[DFT-r2SCAN] CoSb2O3Br2 [P-1, no. 2], freestanding sheet, 1 layer (remark: not the ground state): E_vac − E_VBM = 5.73 eV
[BEEF-vdW] MnFe5Co2 [I4/mmm], neutral B interstitial, 32-atom cell: electronic density of states near the Fermi level (within about 0.4 eV) = 0.834 states/eV per atom, spin polarization ratio near the Fermi energy = 0.80 %, net spin magnetic moment per cell = 72.17 μ_B, largest single-site spin moment (m_max) = 2.554 μ_B
[DFT-PBEsol] CoCrO4 [C2/c, no. 15], vanadium-for-Cr substitution, 1 in 6 (remark: doubtful: the cell isn't fully relaxed): substitution energy = -1.71 eV
[DFT-PBEsol] TiSiO4 [P63mc, no. 186], neutral O-site vacancy (site 1 of 2), 36-atom cell, from the pure elements: energy of formation = 5.67 eV
[DFT (LDA)] ScCu4P2 [R-3m], (11-20) surface, 9.8 Å film: electronic density of states near the Fermi level (within about 0.2 eV) = 0.302 states/eV per atom
[HSEsol+SOC] PdAu2Al6 [Immm], (001) surface, 6.3 Å film: computed band gap = 0.00 eV
[MACE-MPA-0 (machine-learned potential)] ScCoFeGe2 [I-4m2], Zn substituting for Fe, 1 in 5: substitution energy = 0.33 eV
[PBEsol+DMFT] La4CoBi2 (100) [I4/mmm, no. 139], 5.0 Å film: largest screened d-shell local moment in the paramagnetic phase = 0.075 μ_B, maximum instantaneous local moment of a d shell = 1.421 μ_B, ratio of the quasiparticle effective mass to the band mass = 1.033
[DFT-HSE06] Fe2HfF8 [I-42m], (110) surface, 10.4 Å film: computed band gap = 3.66 eV
[PET-OMAD-S (machine-learned potential)] TiPd4 [I4/m, no. 87]: formation energy = -0.53 eV/atom
[DFT-r2SCAN] Sr6N2BiSb [Fm-3m], neutral Kr interstitial, 30-atom cell, from the pure elements: energy of formation = 4.62 eV
[DFT (LDA)] W3MoS2Se6 [P-6m2, no. 187]: computed largest energy gap near the Fermi level = 0.724 eV, computed occupied-unoccupied gap = 0.724 eV
[DFT-PBEsol] Sc2NiZn3 [R-3m, no. 166], neutral Sc-on-Ni antisite defect, 24-atom cell, from the pure elements: energy of formation = 1.05 eV
[DFT-r2SCAN] TlNiGaF6 [P312, no. 149]: length of lattice vector a = 5.210 Å, lattice constant c = 6.094 Å
[DFT-r2SCAN] InGa3Al2N6 [P31m, no. 157]: computed largest energy gap near the Fermi level = 2.564 eV, computed occupied-unoccupied gap = 2.564 eV
[HISS+SOC] LaYCu2O4 (11-20) [P-3m1, no. 164], 3.7 Å film (remark: doubtful: it includes the strain energy of another functional's geometry): γ_surf = 0.70 J m⁻²
[WC] TaRhAl2 (110) [P4/mmm, no. 123], 16.5 Å film: electronic density of states near the Fermi level (within about 0.2 eV) = 0.458 states/eV per atom
[TM] LaIrIn4 [Pmma, no. 51], neutral Ir-site vacancy, 24-atom cell, from the pure elements (remark: doubtful: it includes the strain energy of another functional's geometry): energy of formation = 1.39 eV
[r²SCAN+D3(BJ)] Mg2VI6 [P-31m, no. 162], freestanding sheet, 2 layers (remark: doubtful): harmonic mean of the directional hole effective masses = 2.480 m0
[MACE-MPA-0 (machine-learned potential)] Zr2Nb2C3 [R-3m]: volume per atom = 13.8 Å³ per atom
[DFT-r2SCAN] Ca2Pd3Pt3Al4 [Cmmm, no. 65]: average nearest-neighbor distance around Pd (CN = 8) = 2.667 Å
[DFT-HSE06] Ga3BAs4 [P1], neutral As-on-Ga antisite (site 2 of 3), 32-atom cell, from the pure elements (remark: doubtful: it includes the strain energy of another functional's geometry): energy of formation = 2.69 eV
[DFT-r2SCAN] CaMnF6 [R-3, no. 148], Cu-for-Ca substitution, 1 in 4: substitution energy = 8.11 eV
[MVS] TiMo2 (110) [I4/mmm, no. 139], 4.4 Å film: electronic density of states near the Fermi level (within about 0.2 eV) = 1.412 states/eV per atom
[PET-MAD-S 1.6 (machine-learned potential)] ScAgF4 [P21/c]: volume per atom = 14.4 Å³ per atom
[DFT-HSE06] chalcopyrite MgSiAs2, Zn-for-Si substitution, 1 in 10: computed largest energy gap near the Fermi level = 1.574 eV, computed occupied-unoccupied gap = 0.000 eV; vs lab value: undoped MgSiAs2 (I-42d): band gap = 1.83 eV
[v2-sregTM] hexagonal Sb2Te [P-3m1, no. 164]: electronic density of states near the Fermi level (within about 0.4 eV) = 0.163 states/eV per atom
[DFT-PBEsol] HfMo2Ga2, (100)-oriented slab, about 10 Å thick (on the ordered crystal's own axes), with In for the outermost Ga: electron work function = 4.44 eV
[DFT-PBEsol] Y5InAl4 (110) [P4/mmm, no. 123], 7.6 Å film: computed band gap = 0.00 eV
[DFT-r2SCAN] Nb3PdS6 (11-20) [R-3, no. 148], 11.6 Å film: electronic density of states near the Fermi level (within about 0.2 eV) = 0.368 states/eV per atom
[optB88-vdW] SrMg6Al2 [P4/mmm]: electronic density of states near the Fermi level (within about 0.4 eV) = 0.419 states/eV per atom
[PET-OMat-S (machine-learned potential)] HfZr2NbN4 [R-3m], (11-20) surface, 6.4 Å film: γ_surf = 2.19 J m⁻²